Q: What does GLLB-SC give for spinel CdAl2O4 (space group Fd-3m) (-0.8% uniaxial strain along [001])?
A: The mean electron effective mass is 0.37 m_e.

Task: estimate the PET-OMAD-S (machine-learned potential) result for Al₄PAs₂Sb (space group #6) ((010) in-plane biaxial strain of -1.5%) (remark: without LO-TO splitting).
Answer: highest zone-center phonon frequency 424 cm-1

Q: What does DFT-PBE give for Ga₇P₄As₃ (space group #8)?
A: The hole mass (harmonic mean over directions) is 0.156 m_e.

Q: What does DFT-PBEsol give for stannite-type copper manganese tin sulfide?
A: The volume is 19.7 Å³/atom.

Task: estimate the DFT-PBE result for WTi₃O₈ (space group #12) ((010) in-plane biaxial strain of +2.25%).
Answer: density of states within about 0.4 eV of the Fermi level 0.467 states/eV per atom, spin polarisation near the Fermi level 23.78 %, largest spin moment on one atom 0.362 μB, energy relative to the unstrained cell 11.54 meV/atom and mean in-plane stress, positive in tension 7.538 GPa

Q: What does DFT-PBE give for TaVO5 (space group Pm) (at 3 GPa) (remark: doubtful)?
A: The mean electron effective mass is 1.01 m_e.

Q: What does GW (G0W0@PBEsol) give for wurtzite zinc selenide (space group #186)?
A: The computed smallest direct gap is 2.380 eV.
As measured, ZnSe (P63mc) has a band gap of 2.8 eV (wurtzite, 0 K, direct).

Q: What does LDA (VWN) give for TiMn₂ (space group #194) ((0001) in-plane biaxial strain of +2.4%)?
A: The density of states within about 0.4 eV of the Fermi level is 1.411 states/eV per atom and the largest spin moment on one atom is 0.000 μB.

Task: estimate the DFT-PBEsol result for orthorhombic Ag2SO4 (space group Fddd).
Answer: mean electronic relative permittivity 3.793 and long-wavelength refractive index (mean over directions) 1.948
As measured, Ag2SO4 (Fddd) has a refractive index of 1.758.

Task: estimate the MACE-MPA-0 (machine-learned potential) result for CdMn₂ZnSe₄ (space group #6) (remark: not the ground state; without LO-TO splitting).
Answer: highest zone-center phonon frequency 196 cm-1

Q: What does DFT-PBEsol give for AlSi2TaO8 (space group I-4m2)?
A: The computed smallest direct gap is 4.331 eV.

Q: What does DFT-PBEsol give for Mg₅ZnS₅Se (space group #3)?
A: The mean distance from the Mg site to its 4 nearest neighbours is 2.466 Å.

Q: What does DFT (LDA) give for CuGaAsBr (space group #24) (shear strain of +3.38% between the [100] and [010] directions)?
A: The computed band gap is 0.00 eV.

Task: estimate the DFT-PBEsol result for CdZnS₂ (space group #186) ((101̄0) in-plane biaxial strain of -2%) (remark: without LO-TO splitting).
Answer: highest zone-center phonon frequency 347 cm-1

Q: What does PBE+D3(BJ) give for cubic SrF2 (space group Fm-3m) (-0.8% biaxial strain in the (110) plane)?
A: The volume is 16.1 Å³/atom.
As measured, unstrained SrF2 (Fm-3m) has a volume of 16.26 Å³/atom (diffraction).

Q: What does DFT-PBEsol give for MgHg₂ZnSe₄ (space group #115)?
A: The energy relative to the Pmm2 order is -0.847 meV/atom.